First-principles data

Within rVV10, ThSe2Cl2 (space group C2/m) (-1.5% biaxial strain in the (001) plane) is found to have a volume of 29.1 Å³ per atom. Within r²SCAN+rVV10, CaB2S4 (space group Cccm) is found to have a volume of 17.7 Å³ per atom. Within PBE0+SOC, MgIn$_2$SnAs$_4$ (space group I$\bar{4}$2m) (at 0.5 GPa) is found to have a volume of 27.7 Å³ per atom. MgGaAlSeS$_2$Te (space group P1) (-0.8% biaxial strain in the (001) plane) was studied in PBEsol, where its volume equals 24.8 Å³ per atom. ZnSnSb2 (space group I-42d) (+0.75% biaxial strain in the (110) plane) was studied in r²SCAN+SOC, where its volume equals 31.9 Å³ per atom. As measured, TeO3 (R-3c) has a volume of 11.27 Å³/atom (diffraction). Within MS-B86bl, β-TeO$_3$ is found to have a volume of 12.1 Å³ per atom. As measured, unstrained ScVO4 (I41/amd) has a volume of 11.79 Å³/atom (296 K, diffraction). Within r²SCANh, scheelite ScVO$_4$ (+1.5% biaxial strain in the (001) plane) is found to have a volume of 10.5 Å³ per atom. Within r²SCAN+SOC, In$_3$GaAl$_2$N$_6$ (space group P3m1) is found to have a volume of 13.1 Å³ per atom. Within r2SCAN, AgBaF$_3$ (space group Pm$\bar{3}$m) is found to have a volume of 18.3 Å³ per atom. Within MS2, PtIrNi$_2$Al$_4$ (space group Pmm2) is found to have a volume of 12.8 Å³ per atom. Within HSE06+D3(BJ), SnPt2S2Se4 (space group C2) is found to have a volume of 21.2 Å³ per atom. Within HISS, CuAgGa$_2$Se$_2$Te$_2$ (space group P1) is found to have a volume of 25.9 Å³ per atom. BaCu2Si (space group P63/mmc) was studied in HSE06, where its volume equals 21.7 Å³ per atom. ordered SbTeSe$_{0.75}$S$_{0.25}$ (space group P1) was studied in PBEsol, where its volume equals 28.9 Å³ per atom. Within PBEsol, ordered Ta$_{0.5}$Nb$_{0.5}$Co$_5$ (space group C2/m) is found to have a volume of 11.3 Å³ per atom. InAl2AsSb2 (space group P3m1) was studied in r²SCAN+SOC, where its volume equals 29.0 Å³ per atom. Within PBEsol, NaLiCuPS4 (space group I-4) (+1.6% biaxial strain in the (001) plane) is found to have a volume of 19.2 Å³ per atom. ScIrPdIn (space group I$\bar{4}$m2) was studied in r2SCAN, where its volume equals 16.9 Å³ per atom. Within PBEsol, Ag2SrSnCl6 (space group R3) is found to have a volume of 26.5 Å³ per atom. Within r2SCAN, Ba$_2$IrO$_4$ (space group I4/mmm) is found to have a volume of 15.3 Å³ per atom. Within PET-OMat-S (machine-learned potential), Rh$_5$Co (space group P4/mmm) is found to have a volume of 13.6 Å³ per atom. Within PET-OMat-S (machine-learned potential), CdAlSbSe (space group R3m) (-3.6% biaxial strain in the (0001) plane) is found to have a volume of 28.5 Å³ per atom. CaNi4S2O6 (space group P-3m1) was studied in HSE03, where its volume equals 12.6 Å³ per atom. Within r2SCAN, ordered Sn$_{0.5}$Ge$_{2.5}$C (space group R3m) is found to have a volume of 18.7 Å³ per atom. Within PET-OMAD-S (machine-learned potential), ordered GaAs$_{0.75}$Sb$_{0.25}$ (space group P$\bar{4}$m2) is found to have a volume of 24.1 Å³ per atom. Within r²SCAN+D3(BJ)+SOC, MgZn3Se2Te2 (space group P3m1) is found to have a volume of 26.2 Å³ per atom. Within PBEsol, TiRuAl$_2$ (space group F$\bar{4}$3m) (-1.2% biaxial strain in the (001) plane) is found to have a volume of 14.1 Å³ per atom. ordered Mg$_{0.75}$Zn$_{0.25}$ZrBi (space group I4mm) was studied in PBEsol, where its volume equals 23.5 Å³ per atom. FeIr$_2$Al$_3$ (space group P4/mmm) was studied in PBEsol, where its volume equals 12.7 Å³ per atom. Within rVV10, CaO$_4$ (space group P2/m) is found to have a volume of 12.8 Å³ per atom. Within PBEsol, ordered Sn$_{0.125}$Si$_{0.875}$ (space group P3m1) (-0.8% uniaxial strain along [1-100]) is found to have a volume of 21.5 Å³ per atom. CdZn4S3Se2 (space group R3m) was studied in r2SCAN, where its volume equals 22.0 Å³ per atom.